DFT results

monoclinic ZrTiSe2Te2 (P2/m), atomically thin sheet, 1-layer slab by r2SCAN+SOC => work function 5.11 eV
monoclinic hafnium platinum silicide HfPtSi (P21/m) by r²SCAN => volume 16.0 Å³/atom; vs experiment: HfPtSi (Pnma): volume = 15.91 Å³/atom (diffraction)
monoclinic potassium dichloroiodate (C2/c) by HSE06 => cell length a 14.91 angstrom, unit-cell parameter b 4.986 angstrom, cell parameter along the c axis 9.055 angstrom, mass per unit volume 2.460 g/cm3, ⟨dNN⟩ 2.709 angstrom, conventional unit cell angle β 108.2 deg
rhombohedral CoNi2Cu intermetallic (R-3m) by EAM (force field) => volume 11.2 Å³/atom
rhombohedral ordered Cd0.75Zn0.25S (R3m), Zn-site In (In(Zn)), 1 out of 4 by r2SCAN+SOC (remark: doubtful) => substitutional energy 1.17 eV
Cs4CrTe4 (I-42m) by MACE-MPA-0 (machine-learned potential) => volume 51.1 Å³/atom
TbTlSe2 (R-3m) by PET-OMat-S (machine-learned potential) => formation energy -1.40 eV atom⁻¹
orthorhombic AgHgSBr (Pmma) by HSE06 => calculated widest DOS gap near the Fermi level EF 2.474 eV, calculated energy separation between the highest filled and lowest empty states 2.474 eV
orthorhombic iridium diboride (Pmmn) by PBEsol => formation energy -0.12 eV atom⁻¹
monoclinic Hf3Ge3N8 (C2), Ge-site Al (Al(Ge)) (site 1 of 2), 1 out of 6 by PBEsol => cell spin magnetic moment 0.936 μB, maximum atom-resolved spin moment 0.117 μB
tetragonal Ta2CrPd9 intermetallic (P4/mmm), neutral Pd vacancy (V(Pd)) (site 2 of 4), 24-site supercell by PBEsol => density of states within about 0.4 eV of the Fermi energy 0.603 states/eV per atom, spin polarization near EF 41.04 %, cell spin magnetic moment 8.333 μB, maximum atom-resolved spin moment 3.547 μB
Co2PtPd (P4/nmm), (100) surface, 8.0 Å film by PBEsol => magnetization M 1.12 μB per atom
trigonal Sr2CaAg3 intermetallic (P-3m1), (10-10) facet, film thickness 4.6 Å by HSE06 => calculated band-gap energy 0.00 eV
4H-germanium by LAK => calculated widest DOS gap near the Fermi level EF 0.589 eV, calculated energy separation between the highest filled and lowest empty states 0.589 eV
rhombohedral rubidium lithium bismuth chloride RbLi2BiCl6 (R-3) by r²SCAN => incompressibility 15 GPa
rhombohedral Ag2Cu2Al3 intermetallic (R3m), Cu-site Pd (Pd(Cu)) (next to 6 Al and 6 Cu), 1 out of 8 by PBEsol => density of states within about 0.4 eV of the Fermi energy 0.291 states/eV per atom
hexagonal scandium platinum selenide Sc6PtSe2 (P-62m) by PBEsol => lowest optical-branch frequency at the BZ center (negative for an imaginary mode) 63.54 1/cm
rhombohedral AgAsO3 (R-3), Ag-site Cu (Cu(Ag)), 1 out of 8 by r2SCAN0 => calculated energy separation between the highest filled and lowest empty states 2.221 eV
monoclinic lutetium zinc oxide Lu2ZnO4 (C2/m), Lu-site Mg (Mg(Lu)) (site 2 of 2), 1 out of 8 by HSE06 => calculated widest DOS gap near the Fermi level EF 3.791 eV, calculated energy separation between the highest filled and lowest empty states 0.324 eV, cell spin magnetic moment 1 μB, maximum atom-resolved spin moment 0.421 μB
hexagonal Ba3IrC3N3 (P63/m), (0001) facet, film thickness 5.7 Å by HSE06 (remark: doubtful: it includes the strain energy of another functional's geometry) => surface energy 0.51 J/m^2
hexagonal cobalt silicide Co3Si (P63/mmc), Si-site As (As(Si)), 1 out of 6 by r²SCAN => density of states within about 0.4 eV of the Fermi energy 1.065 states/eV per atom
tetragonal Ni8Al intermetallic (I4/mmm), (001) facet, film thickness 5.2 Å by PBEsol => surface energy 2.64 J/m^2
tetragonal NbRh4Al5 intermetallic (P4/mmm), (110) facet, film thickness 8.3 Å by r2SCAN+D3(BJ) (remark: doubtful: it includes the strain energy of another functional's geometry) => surface energy 2.44 J/m^2
TiCr2 (Fd-3m), Ag substituting for Ti, 25% Ag by SCAN => density of states within about 0.4 eV of the Fermi energy 0.953 states/eV per atom
tetragonal Ti4Cu3Al intermetallic (P4mm), Ti-site Nb (Nb(Ti)) (site 2 of 4), 1 out of 16 by r²SCAN => density of states within about 0.4 eV of the Fermi energy 0.535 states/eV per atom
monoclinic Sn2GeSe6 (C2/m) by r2SCAN+D3(BJ) => cell length a 14.01 angstrom, unit-cell parameter b 3.751 angstrom, cell parameter along the c axis 9.003 angstrom, mass per unit volume 5.728 g/cm3, ⟨dNN⟩ 2.631 angstrom, conventional unit cell angle β 106.2 deg
orthorhombic ordered Cd0.2Hg0.8Te (Imm2) by HISS => calculated band-gap energy 0.46 eV; vs experiment: Cd0.2Hg0.8Te (alloy, F-43m): band gap = 0.16 eV (298 K, optical absorption)
tetragonal Ca5Ge3H (I4/mcm), neutral Ge vacancy (V(Ge)) (9-fold site), 36-site supercell by HSE12s => density of states within about 0.4 eV of the Fermi energy 0.340 states/eV per atom
Au2In2Bi (Cmc21), (100) surface, 8.6 Å film by r²SCAN => ⟨dNN⟩ 2.815 angstrom, slab thickness d between the centres of the outermost atoms 7.331 angstrom, shortest interatomic distance 2.747 angstrom
orthorhombic ordered PbSe0.75Te0.25 (Fmmm) by r²SCAN => volume 30.8 Å³/atom
hexagonal WRh3 intermetallic (P63/mmc) by HSE12 => density of states within about 0.4 eV of the Fermi energy 0.480 states/eV per atom
tetragonal strontium lanthanum silicide SrLaSi4 (I-4m2) by PBEsol => incompressibility 70 GPa